First-principles data

We ran PBEsol on W4CoCuAl10 (space group P4/mmm, #123) and found that its elastic constant C13 is 86.32 GPa, its elastic constant C33 is 317.1 GPa, its elastic constant C44 is 111.3 GPa, its largest spin moment on one atom is 1.228 μB and its Poisson's ratio (Hill average) is 0.238. When substitutional bismuth on the titanium site (Bi_Ti) in LiNbO3-type ZnTiO3 (space group R3c, #161) (1 in 8) is calculated with LDA+U, the net spin moment of the cell is 0.926 μB and the largest spin moment on one atom is 0.151 μB. When substitutional sodium on the strontium site (Na_Sr) in alpha-SrTa2O6 (1 in 4) is calculated with LDA, the computed widest gap near the Fermi level is 3.047 eV and the computed gap between filled and empty levels is 0.000 eV. Experiment gives undoped SrTa2O6 (Pnma) a band gap of 4.4 eV (powder, diffuse-reflection absorption spectroscopy). We ran LDA on substitutional gold on the copper site (Au_Cu) in CuC4NH3I (space group P-1, #2) (1 in 4) (remark: doubtful: it includes the strain energy of another functional's geometry) and found that its substitution energy is 0.93 eV. We ran PBEsol on Cu2La2O2SSe (space group P4mm, #99) and found that its mean electron mass is 0.59 m_e. When a (001)-oriented surface of Fe2Ni5 (space group C2/c, #15) (12.7 Å film) is calculated with HSE12s, the work function is 3.89 eV. When the (001) surface of CrRu3 (space group Pmmn) (9.2 Å film) is calculated with r2SCAN, the work function is 4.64 eV. We ran PBEsol on a (100)-oriented surface of CuTa2O6 (space group P-1, #2) (3.6 Å film) (remark: not the ground state) and found that its largest spin moment on one atom is 0.600 μB. We ran r2SCAN on neutral hydrogen in an interstitial position (H_i) in Nb14MoIn (space group P4/mmm, #123) (32-atom cell) and found that its largest shift of a host atom is 0.068 Å. When a (100)-oriented slab of CuNiO2 (about 7 Å thick (on the ordered crystal's own axes), with Ag for the outermost Cu) is calculated with PBEsol, the work function is 6.08 eV. When substitutional bismuth on the germanium site (Bi_Ge) in Zr3Ti3Ge2Si (space group P31m, #157) (1 in 12) is calculated with PBEsol, the density of states within about 0.4 eV of the Fermi level is 0.705 states/eV per atom. We ran PET-OMat-S (machine-learned potential) on a (0001)-oriented surface of rhombohedral Ni3S2 (4.7 Å film) and found that its surface energy is 1.15 J/m2. We ran HISS on a neutral sodium vacancy (V_Na) in NaMg2AlS4 (space group I-42m, #121) (64-atom cell) and found that its computed widest gap near the Fermi level is 4.337 eV, its net spin moment of the cell is 1 μB and its largest spin moment on one atom is 0.155 μB. We ran PBEsol on La3Pt2NiSn3 (space group P-62m, #189) and found that its lowest optical phonon at the zone centre (negative if imaginary) is 74.33 cm⁻¹. We ran HSE06 on a (001)-oriented surface of LiInSi2O6 clinopyroxene (5.1 Å film) and found that its ionization energy is 7.03 eV. When the (001) surface of CaNi4Si6 (space group I-42m) (12.6 Å film) is calculated with PBEsol, the surface energy is 1.30 J/m2. We ran r2SCAN+rVV10 on a nanosheet of Mo2S2SeTe (space group C2/m, #12) (1 layer) (remark: doubtful) and found that its ionization energy is 5.28 eV. We ran r2SCAN+rVV10 on the (100) surface of NiTa2O6 (space group P42/mnm) (4.7 Å film) and found that its surface energy is 1.52 J/m2. We ran vdW-DF2 on Hg substituting for Al in Zr5AlSb3 (space group P63/mcm) (1 in 4) (remark: doubtful: it includes the strain energy of another functional's geometry) and found that its substitution energy is 1.30 eV. We ran HSE06 on a (110)-oriented surface of MgSc3Pd2 (space group P4/mmm, #123) (4.7 Å film) and found that its work function is 3.43 eV. We ran vdW-DF2 on a neutral molybdenum-on-platinum antisite (Mo_Pt) in TiMo5PtAl (space group Pmm2, #25) (32-atom cell, from the pure elements) (remark: doubtful: it includes the strain energy of another functional's geometry) and found that its defect formation energy is 0.90 eV. When Sc3BiN (space group R-3m, #166) is calculated with r2SCAN, the density of states within about 0.4 eV of the Fermi level is 0.888 states/eV per atom. We ran HISS+SOC on the (100) surface of NaCa3Bi2H (space group Immm) (11.5 Å film) and found that its computed band gap is 0.00 eV. When MgCd4S2Se3 (space group Cm) is calculated with HSE06, the computed widest gap near the Fermi level is 1.794 eV and the computed gap between filled and empty levels is 1.794 eV.